HSE predicts that CsSb [P212121] has a calculated minimum direct band gap of 1.12 eV. As measured, it has a band gap of 0.8 eV.

r²SCAN gives monoclinic Fe5PdSb4 [Cm, #8] an E_f of 0.15 eV atom⁻¹.

r²SCAN+rVV10 predicts that tetragonal F4Zr [I41/amd, #141] has a mean atomic volume of 11.9 A^3/atom. Experiment gives F4Zr (P42/m) a volume of 12.04 Å³/atom (293 K, diffraction).

r²SCAN predicts that hexagonal Hf2Ni9Zr(10-12) surface [P63/mmc, #194] (NSP calculation) has a workfunction of 4.38 eV.

r²SCAN+U+rVV10 gives orthorhombic FeHMnO3 [Pbcn, #60] an E_f of -1.64 eV atom⁻¹.

PET-MAD, harmonic, on a structure that the potential relaxed and DFT didn't predicts that monoclinic CaIn2O6Ti [Pc, #7] has a lowest Γ-point optical phonon frequency from a machine-learned potential (negative if imaginary) of 39 cm^-1, a maximum phonon frequency at Γ from a machine-learned interatomic potential (no NAC) of 791 cm^-1, a lowest cell-doubling zone-boundary phonon frequency (MLIP, imaginary modes shown as negative) of 19 cm^-1, a MLIP minimum phonon frequency ω_min (negative if imaginary, otherwise 0) of 0 cm^-1, a highest phonon wavenumber calculated with a machine-learning force field of 810 cm^-1 and a mean phonon frequency ⟨ω⟩ (MLIP) of 341 cm^-1.

r²SCAN predicts that the (101) surface of Ca2SiO4 [P-42m] has a surface energy γ of 0.58 J/m2.

r²SCAN gives trigonal AgAlO3Zn [P3, #143] an E_f of -1.97 eV atom⁻¹.

r²SCAN+rVV10 predicts that triclinic HfMoSe6Ta [P-1, #2] has a calculated Eg of 0.00 eV.

r²SCAN gives orthorhombic Ga2HfO5 [Cmcm, #63] a crystallographic density Dx of 6.91 g/cm³, an E_compound − E_competing phases of 89 meV atom⁻¹ and a cohesive energy of 5.92 eV atom⁻¹.

r²SCAN predicts that orthorhombic Ag2O3Si [Cmc21, #36] has a r2SCAN high-frequency relative permittivity of 4.28.

r²SCAN+rVV10 gives monoclinic Rh2SbTe6 [P21, #4] a mean atomic volume of 25.8 A^3/atom.